At the LDA level, a neutral W vacancy (site 3 of 4) in VW4Ge3Si7 (Cm) (30-atom cell, from the pure elements) (remark: doubtful: it includes the strain energy of another functional's geometry) shows a formation energy of 3.25 eV.
According to PBEsol, Al substituting for Si in Pd2Ni2SiGe3 (Pm) (1 in 4) has a substitution energy of -0.25 eV.
According to PBE, TaTe4 (P4/mcc, tetragonal) has a density of 7.527 g/cm³, a mean distance to the nearest neighbour of 2.900 Å, a lattice constant a of 6.637 Å, a lattice constant c of 6.925 Å and a mean distance from Ta to its 8 nearest neighbours of 2.900 Å. Measurements on TaTe4 (P4/mcc) find a = 6.515, c = 6.811 Å (X-ray diffraction).
At the HSE06 level, a (100)-cut slab of Al3AsP2 (parent-cubic {110} orientation, thickness of about 8 Å, with replacement of the outermost arsenic by nitrogen) shows a theoretical band gap of 2.10 eV.
At the PBE+D3(BJ) level, Br on the Cl site in ClNZr (R-3m, rhombohedral) (1 in every 8 substituted) shows a lattice constant a of 3.605 Å, a lattice constant c of 27.83 Å, a mean distance from the doped site to its 6 nearest neighbours of 3.035 Å and a change in volume per atom of 1.317 %.
According to PBE, the MoNbW2 (010) surface (Imm2, orthorhombic) (9.1 Å thick) has a work function of 4.57 eV.
According to PBE, Cl on the S site in CuGaSTe (I212121, orthorhombic) (1 in every 8 substituted) has a substitution energy of 0.72 eV.
According to r2SCAN+D3(BJ), a two-dimensional (2D) nanosheet of Sb4Se3Te3 (Cm, monoclinic) (1-layer slab) (remark: doubtful) has an ionization potential of 5.04 eV.
According to r2SCAN+D3(BJ)-ATM, MoNbTe8W2 (Pm, monoclinic) has a density of states within about 0.4 eV of the Fermi level of 0.287 states/eV per atom.
At the r2SCAN level, a neutral P-on-Al antisite (site 2 of 2) in Al4GaP5 (Imm2, orthorhombic) (30 atoms/cell) shows a mean outward shift of the defect site's first shell of neighbours of 0.042 Å and a largest shift of a host atom of 0.053 Å.
At the HSE06 level, Sn substituting for In (site 2 of 3) in a sheet of AlIn3Se4 (1 in 9) shows a theoretical widest gap near the Fermi level of 0.824 eV, a theoretical gap between filled and empty levels of 0.772 eV, a net spin moment of the cell of 1 μB and a largest spin moment on one atom of 0.160 μB.
According to PET-OMat-S+D3(BJ) (machine-learned potential), Ta on the Ti site in S6Sn2Ti (P-3m1, trigonal) (1 in every 4 substituted) has a substitution energy of 0.65 eV.
According to HSE06, the C2FSc3 (11-20) surface (P-3m1, trigonal) (5.0 Å thick) has an electron affinity of 2.72 eV.
At the r2SCAN level, the CdHgMgTe3 (010) surface (Imm2, orthorhombic) (4.6 Å thick) shows an electron affinity of 3.68 eV.
According to LDA, a neutral Zn vacancy (site 3 of 3) in Zn3In2S6 (P3m1) (33-atom cell, from the pure elements) (remark: doubtful: it includes the strain energy of another functional's geometry) has a formation energy of 2.32 eV.
According to PBEsol, a neutral Si-site vacancy (site 4 of 4) in GeSi2 (C2/m, monoclinic) (36-atom cell, Si-rich growth conditions) (remark: doubtful: it includes the strain energy of another functional's geometry) has a formation energy of 3.26 eV.